At the optB88-vdW level, ScGaAs2 in R-3m shows an E_form of -0.55 eV atom⁻¹.
At the r2SCAN level, PbHfO3 in P4mm (remark: doubtful: it includes the strain energy of another functional's geometry) shows an E_form of -2.74 eV atom⁻¹.
At the SevenNet-0 (machine-learned potential) level, orthorhombic HfTaSnO6 in Imm2, no. 44 shows an E_form of -2.49 eV atom⁻¹.
According to PBEsol, Ta2NbN3 in P-6m2 has an E_form of -1.16 eV atom⁻¹.
According to LAK, h-tungsten(VI) oxide in P6/mmm, no. 191 (remark: doubtful: it includes the strain energy of another functional's geometry) has an E_form of -2.32 eV atom⁻¹. Measurements on WO3 (monoclinic, P21/c) find a formation enthalpy of -842.7 kJ/mol, or -2.184 eV/atom (298 K).
At the optB88-vdW level, rhombohedral Y3Sc4N7 in R-3m, no. 166 (R-3m order with 43% unlike pairs) (remark: doubtful: it includes the strain energy of another functional's geometry) shows an E_form of -2.12 eV atom⁻¹.
According to MACE-MPA-0 (machine-learned potential), hexagonal MoReS4 in P-6m2, no. 187 (remark: doubtful: it includes the strain energy of another functional's geometry) has an E_form of -0.59 eV atom⁻¹.
According to PBE+D3(BJ), Al4AsPSe3 in P-6m2 (remark: doubtful: it includes the strain energy of another functional's geometry) has an E_form of -0.23 eV atom⁻¹.
At the PBE level, monoclinic CoMoS2Se2 in Cm, no. 8 (remark: doubtful: it includes the strain energy of another functional's geometry) shows an E_form of -0.38 eV atom⁻¹.
According to PBEsol, cubic W2MnSi in Fm-3m, no. 225 (remark: not the ground state) has an E_form of 0.05 eV atom⁻¹.
At the r2SCAN level, cubic SnZn3Hf4O12 in Im-3, no. 204 (remark: doubtful: it includes the strain energy of another functional's geometry) shows an E_form of -2.86 eV atom⁻¹.
According to PBE+D3(BJ), trigonal H2CdO2 in P3m1, no. 156 has an E_form of -0.89 eV atom⁻¹. In experiments on H2CdO2 (P-3m1), the formation enthalpy is -561.1 kJ/mol (at 298 K).
According to PBEsol, monoclinic Na3AgH4O4 in Cm, no. 8 has an E_form of -1.11 eV atom⁻¹.
According to PBE+U, orthorhombic GdAuAs in Pnma, no. 62 has an E_form of -0.83 eV atom⁻¹.
At the r2SCAN level, orthorhombic Ge3SiO8 in Pmm2, no. 25 shows an E_form of -2.11 eV atom⁻¹.
At the r2SCAN+rVV10 level, tetragonal lead monoxide in P4/nmm, no. 129 shows an E_form of -1.27 eV atom⁻¹. Experiment gives it a formation enthalpy of -219.2 kJ/mol (red form).